compound	symmetry	case	theory	remark	result	measured
CdZnO₂	P3m1	+4.5% (0001) biaxial strain	PET-MAD-S 1.6 (machine-learned potential)	-	volume 14.4 A^3/atom	-
SnGeO₄	Cmmm	-1.5% [010] uniaxial strain	PET-MAD-S 1.6 (machine-learned potential)	-	lowest ω_opt(Γ) (< 0 if imaginary) 132.1 cm^-1	-
ZnGe₂O₅	P-1	-	rigid-ion Morse (force field)	without LO-TO splitting	maximum zone-center phonon frequency (no LO-TO splitting) 920 cm^-1	-
HfVS4	P-3m1	+2% biaxial strain in the (0001) plane, other dimensions held	PBE+D3(BJ)	-	calculated band gap E_g 0.00 eV	-
alpha-manganese sulfate	-	AFM stacking of FM (001) layers	r²SCAN	-	largest local spin magnetic moment μ_spin 4.589 μ_B; total energy relative to the ferromagnetically initialized calculation -9.40 meV per Mn atom	MnSO4 (Cmcm): ordered moment 4.8 μB (for Mn, at 4.2 K, by neutron diffraction, on a polycrystal)
Sr2Ti2Sb2OF2	I4/mmm	+0.5% biaxial strain in the (001) plane	PET-OMat-S (machine-learned potential)	-	ΔE vs. the undeformed cell 0.520 meV per atom; average in-plane stress (tensile positive) 0.789 GPa	-
SnPtS₂Te₂	P2/m	+0.75% (001) biaxial strain	PBEsol	-	unit-cell edge length b 3.932 Å; cell parameter along the c axis 6.599 Å; density 7.200 g/cm3; mean nearest-neighbor separation 2.534 Å; shortest S nearest-neighbour distance 2.391 Å; distance from sulfur to the furthest atom in its first coordination sphere 2.660 Å	-
In₅AlP₂As₄	Pm	-1.6% (001) biaxial strain	PBE	-	volume 26.8 A^3/atom	-
Ta₃As₅	Pmmm	P = 8 GPa	PBEsol	-	N(E) within ~0.2 eV of E_F 0.528 states/eV per atom	-
InBAl₂Sb₄	Pmm2	-	PBEsol	-	volume 27.2 A^3/atom	-
AlB₇As₈	Pmm2	-	r²SCAN+D3(BJ)	-	volume 19.4 A^3/atom	-
GeSb₂Se₂Te₂	-	free-standing 2D crystal	SCAN	doubtful	E_vac − E_VBM 5.79 eV	-
CuAu-ordered Ga₂SbAs	-	+1.6% (110) biaxial strain	PBE	-	ΔE vs. the undeformed cell 3.478 meV per atom; average in-plane stress (tensile positive) 1.337 GPa	-
CuMn₂BiSe₄	Cm	-	PET-OMat-S (machine-learned potential)	-	volume 26.8 A^3/atom	-
YSc₃Al₃N₇	R3m	+2.4% (0001) biaxial strain	PET-MAD-S 1.6 (machine-learned potential)	-	volume 10.9 A^3/atom	-
PtS2	P-3m1	-1% biaxial strain in the (0001) plane	MACE-MPA-0+D3(BJ) (machine-learned potential)	doubtful: it relaxed to a cell whose proportions differ from the given one's by over 8%	lowest ω_opt(Γ) (< 0 if imaginary) 280.5 cm^-1	-
Pb4SeTe3	R-3m	+2.4% biaxial strain in the (0001) plane	CHGNet 0.3.0 (machine-learned potential)	-	volume 34.4 A^3/atom	-
MnCoPtNi	Pmm2	+1% (100) biaxial strain	PBEsol	-	volume 12.4 A^3/atom	-
half-Heusler YPdBi	F-43m	+1% uniaxial strain along [110]	PBE	without LO-TO splitting	maximum zone-center phonon frequency (no LO-TO splitting) 152 cm^-1	-
La₃InSi	Pm-3m	-	PBEsol	-	bulk elastic modulus 41 GPa	-
CsGe3VO9	P-6c2	-	PBE+U	-	volume 15.8 A^3/atom	-
CsBr	F-43m	-	LDA	doubtful: it includes the strain energy of another functional's geometry	relative energy (rocksalt phase = 0) 154.7 meV per atom	-
AgLaF4	P-6m2	-	PBE+D3(BJ)	-	formation energy per atom -3.21 eV atom⁻¹	-
CuAu-ordered Ga₂PAs	P-4m2	in the unit cell of Al₂PAs	LDA	-	calculated lowest direct band-gap energy E_dir 0.945 eV	GaP0.5As0.5 (alloy, F-43m): smallest direct gap 2.04 eV (polycrystal, 1e+17 carriers per cm³, 300 K, electroreflectance)